DFT results

InAl2As3 (No. 156), (11-20)-oriented surface, film 6.2 angstroms in thickness; WC; VBM depth below vacuum: 5.17 eV
Na4SSe (No. 123), (101)-oriented surface, film 3.8 angstroms in thickness; LAK (remark: doubtful: it includes the strain energy of another functional's geometry); surface energy γ: 0.31 J/m^2
ZrLiSiAs (P4/nmm), (100) surface, 5.4 Å film; PBEsol; DOS within ~0.2 eV of EF: 0.543 states/eV per atom
zinc blende SiGe (No. 216), (110)-oriented surface, hydrogen-terminated film, 15.7 Å thick; PBE; VBM depth below vacuum: 4.44 eV
MnCo (No. 221); PBEsol; V/N: 11.1 Å^3/atom
Ga3AlN4 (Pm), neutral Al-on-Ga antisite (site 1 of 3), 32-atom cell, from the pure elements; PBEsol+D3(BJ) (remark: doubtful: it includes the strain energy of another functional's geometry); E_f: -1.69 eV
akimotoite (MgSiO3) (No. 148), (0001)-oriented surface, film 9.1 angstroms in thickness; PBE; VBM depth below vacuum: 5.12 eV
ZrTiSi4 (No. 22); PBEsol; lattice parameter a: 4.921 Å; cell parameter along the b axis: 8.405 Å; c-axis lattice parameter: 8.754 Å; mass density: 4.612 g cm⁻³; nearest-neighbor distance averaged over all atoms: 2.591 Å; minimum interatomic distance: 2.575 Å
Ru2GeSi, (100) surface slab, thickness of about 10 Å, with substitution of the outermost Ge by Pb; PBE; work function φ: 4.03 eV
Sn3ZnO4 (No. 65); r2SCAN+rVV10; DOS within ~0.4 eV of EF: 0.213 states/eV per atom
β-TiCl3, neutral titanium vacancy, 24-site supercell; r2SCAN+rVV10; maximum local spin moment: 0.051 μB
Co2Si-type Ni2Ge, (010)-oriented surface, film 3.8 angstroms in thickness; PBE; nearest-neighbor distance averaged over all atoms: 2.420 Å; vertical distance between the film's topmost and bottommost nuclei: 2.223 Å; minimum interatomic distance: 2.381 Å
Fe2P-type CoNiP; LDA (remark: doubtful); DOS within ~0.4 eV of EF: 0.585 states/eV per atom
Ga3AlAs4 (R3m), neutral Al vacancy, 32-atom cell; PBE; calculated largest gap near EF: 0.422 eV; calculated energy gap between occupied and unoccupied states: 0.000 eV; vs expt.: Ga0.75Al0.25As (alloy, F-43m): band gap 1.81 eV (film, 300 K, direct, reflectivity)
Mg2CdZn3O6 (No. 6); MACE-MPA-0 (machine-learned potential); heat of formation: -1.82 eV/atom
thiospinel Co3S4; LDA; DOS within ~0.4 eV of EF: 0.670 states/eV per atom
A15 Nb3Ga, lead incorporated on the gallium sublattice, substitution level 1/8; PBEsol; lattice parameter a: 5.144 Å; ⟨d⟩ from the doped site to its 12 NNs: 2.960 Å; relative variation of the volume per atom: 1.483 %
Ni3Ti-type HfPt3, niobium incorporated on the hafnium sublattice (site 1 of 2), substitution level 1/8; PBEsol; substitution energy: 2.10 eV
Ga2SeS (No. 186), 2D sheet, 2-layer; HSE06@PBE (remark: doubtful); VBM depth below vacuum: 6.41 eV
SnCuPF (No. 123); PBEsol; DOS within ~0.4 eV of EF: 0.151 states/eV per atom; polycrystalline shear modulus in the Voigt-Reuss-Hill approximation: 37.40 GPa; Young's modulus (Voigt–Reuss–Hill average): 96.79 GPa; elastic constant C11: 102.9 GPa; elastic constant C12: 44.29 GPa; elastic constant C13: 40.19 GPa
MgZnSSe (No. 8); PBE; V/N: 23.4 Å^3/atom
Pb2FeTaO6 (No. 225), neutral lead vacancy, 40-site supercell; HSE06 (remark: not the ground state; doubtful: the moment doesn't fit the electron count, so bands are partly filled on this k-mesh); calculated largest gap near EF: 2.160 eV; calculated energy gap between occupied and unoccupied states: 0.000 eV; total magnetic moment per cell: 18.5 μB; maximum local spin moment: 4.099 μB
Sn2Si3GeN8 (No. 6), neutral tin self-interstitial, relative to the pure elements, supercell of 28 atoms; PBEsol+D3(BJ) (remark: doubtful: it includes the strain energy of another functional's geometry); E_f: 1.85 eV
FeCoNi (No. 44), (010)-oriented surface, film 3.5 angstroms in thickness; PBEsol; surface energy γ: 2.81 J/m^2
Bi3V3N8 (No. 6), neutral bismuth vacancy (site 3 of 3), 28-site supercell; LDA (remark: doubtful: the moment doesn't fit the electron count, so bands are partly filled on this k-mesh); calculated largest gap near EF: 0.609 eV; calculated energy gap between occupied and unoccupied states: 0.000 eV
InTe, 2D sheet; HSE06; CBM depth below vacuum: 3.78 eV
beta-GaS (No. 194), 2D sheet, 4-layer; HSE06@PBE; calculated direct band gap: 2.663 eV; vs expt.: bulk GaS (P63/mmc): smallest direct gap 2.92 eV (modulated reflectance at room temperature)
Sc3InAlN5 (No. 8); PBEsol; lowest optical phonon frequency at Γ (imaginary shown as negative): 46.62 1/cm
SnSi2CGe2 (No. 156); PBEsol; polycrystalline shear modulus in the Voigt-Reuss-Hill approximation: 56.95 GPa; Young's modulus (Voigt–Reuss–Hill average): 141.1 GPa; elastic constant C11: 171.9 GPa; elastic constant C12: 52.71 GPa; elastic constant C13: 39.89 GPa; elastic constant C33: 202.9 GPa
CuSn4, (110) surface slab, thickness of about 8 Å, with substitution of the outermost Sn by Al; r2SCAN (remark: doubtful); DOS within ~0.2 eV of EF: 0.307 states/eV per atom
hcp In, substitutional cadmium dopant, dopant: Cd, 4.17%; PBEsol; DOS within ~0.4 eV of EF: 0.472 states/eV per atom
LaErO3 (No. 156), (11-20)-oriented surface, film 3.8 angstroms in thickness; MACE-MPA-0 (machine-learned potential); surface energy γ: 0.92 J/m^2